Calculated properties

With GGA-PBEsol, we obtain for Mn2Ni3Ag (space group P4/mmm) a magnetization M of 1.4 Bohr magnetons per atom. Calculations on EuTi2Ir2 (space group I4/mmm) (at the lattice parameters of CaTi2Ir2) with HSE yield a magnetization M of 1.5 Bohr magnetons per atom. As measured, CaTiO3 (Pnma) has a band gap of 3.62 eV. Calculations on calcium titanate (space group R3c) with GW (G0W0@HSE06) yield a theoretical electronic band gap of 4.8 eV. Calculations on BaPt2Zn3 (space group P6/mmm) with PET-MAD-S 1.6 (machine-learned potential) yield a bulk modulus K of 91 GPa. Calculations on Na2PbCdCl6 (space group R3) with GGA-PBEsol yield a bulk modulus K of 28 GPa. With PET-OMat-S (machine-learned potential), we obtain for SrMgAg2Si2 (space group P-3m1) a bulk modulus K of 59 GPa. Calculations on aluminum monotelluride (space group R3m) (at 8 GPa) with PBEsol+D3(BJ) yield a volume per atom of 25 A^3/atom. With GGA-PBEsol, we obtain for VSeCl (space group C2/m) (at the lattice parameters of VSCl) a magnetization M of 0.1 Bohr magnetons per atom. With r²SCAN, we obtain for ScAlBi2O6 (space group Cm) a mass density of 7.365 g cm⁻³, an average distance from each atom to its closest neighbor of 1.990 Å, a cell length a of 10.29 Å, a cell length b of 3.961 Å, a cell length c of 6.554 Å and a cell angle beta (conventional cell) of 98.38 degrees. Calculations on CsNa2P (space group Pmmn) with PET-OMAD-S (machine-learned potential) yield a polycrystalline shear modulus in the Voigt-Reuss-Hill approximation of 7.86 GPa, a modulus of elasticity (Hill average) of 20.10 GPa, a ν (Hill average) of 0.278, a polycrystalline P-wave velocity of 3.014 km s⁻¹, a polycrystalline transverse sound velocity of 1.670 km s⁻¹ and a θD from elastic constants of 176.5 K. With PET-OMAD-S (machine-learned potential), we obtain for In4PAs2Sb (space group R3m) a stiffness matrix element C44 of 20.97 GPa, a ν (Hill average) of 0.303, a theoretical Vickers hardness (Hv, empirical model) of 3.555 GPa, a polycrystalline P-wave velocity of 3.907 km s⁻¹, a polycrystalline transverse sound velocity of 2.078 km s⁻¹ and a θD from elastic constants of 225.0 K. Calculations on Zn2SiGeSe6 (space group R3) (+1.5% [0001] uniaxial strain) with optPBE-vdW yield a strain energy Es of 0.361 meV per atom and a uniaxial stress (tension positive) of 0.361 GPa. With HSE, we obtain for Ba2CoAuN (space group P4/mmm) (at 4.5 GPa) a volume per atom of 22 A^3/atom. Calculations on Cd3Sn2Te5 (space group C2/m) with GGA-PBEsol yield a volume per atom of 28 A^3/atom. Calculations on Ce4Mn4SiGe3 (space group I4mm) (at 5 GPa) with HSE yield a DOS within ~0.4 eV of EF of 0.707 states/eV per atom. With GGA-PBEsol, we obtain for CdPbSe2 (space group P4/mmm) a θD from elastic constants of 210.8 K. With EAM (force field), we obtain for Zr3CoAu5Al3 (space group Imm2) (remark: doubtful: it relaxed to a cell whose proportions differ from the given one's by over 8%; without LO-TO splitting) a top zone-centre optical mode of 217 cm-1. With vdW-DF3-opt2, we obtain for LaYO3 (space group P-3m1) (at 5 GPa) a theoretical electronic band gap of 3.9 eV. With HSE, we obtain for Ba2WO5 (space group C2/c) an E_form of -2.7 eV per atom. When CuGaSeTe (I-42d) is measured, the band gap is 1.4 eV (film, optical transmittance and reflectance). With GW (G0W0@HSE06), we obtain for CuGaSeTe (space group I212121) a theoretical electronic band gap of 1.3 eV. With HSE, we obtain for Sc2Co3Ga (space group R-3m) (at 2.5 GPa) a DOS within ~0.2 eV of EF of 0.453 states/eV per atom. Calculations on Zr3TaSi4 (space group Pm) with r2SCAN-L yield a volume per atom of 17 A^3/atom. With HSE, we obtain for CaAuPdGe2 (space group I-4m2) a lowest ω_opt(Γ) (< 0 if imaginary) of 31.07 cm-1. With LDA (VWN), we obtain for Ge2SeTe (space group R3m) (remark: doubtful: the gap is so narrow that the bands may be inverted) a harmonic mean of the directional hole effective masses of 0.288 m₀.